L12 LaSn3 (Pm-3m): theory against experiment

C44: calculated: MACE-MPA-0 (machine-learned potential) 30.26 GPa; PBEsol 42.03 GPa; PET-OMAD-S (machine-learned potential) 29.41 GPa; PET-OMat-S (machine-learned potential) 33.77 GPa; PET-MAD-S 1.6 (machine-learned potential) 24.85 GPa; rev-vdW-DF2 31.45 GPa; r2SCAN 36.88 GPa; LDA 44.28 GPa; PBE+D3 35.71 GPa; PBE 34.77 GPa | lab: 33.5 GPa (295 K, inelastic neutron scattering)
Superconducting temperature: calculated: PBEsol+SOC, by Allen and Dynes formula 3.9 K; PBEsol+SOC, by McMillan's formula 3.7 K; r2SCAN 6.4 K; isotropic Eliashberg theory in r2SCAN 6.4 K; r2SCAN, by Allen and Dynes formula 6.8 K; PBEsol+SOC 3.5 K; anisotropic Eliashberg theory in r2SCAN 6.5 K; r2SCAN, by McMillan's formula 6.4 K | lab: 6.4 K (roughly); 6.02 K (L1_2); 6.55 K (AuCu3 type); 6 K (approximate value)
C12: calculated: PBE+D3 43.86 GPa; LDA 52.44 GPa; PET-OMat-S (machine-learned potential) 35.75 GPa; MACE-MPA-0 (machine-learned potential) 41.81 GPa; PET-OMAD-S (machine-learned potential) 53.94 GPa; PET-MAD-S 1.6 (machine-learned potential) 37.48 GPa; PBE 41.64 GPa; PBEsol 48.57 GPa; rev-vdW-DF2 42.54 GPa; r2SCAN 45.91 GPa | lab: 42 GPa (295 K, inelastic neutron scattering)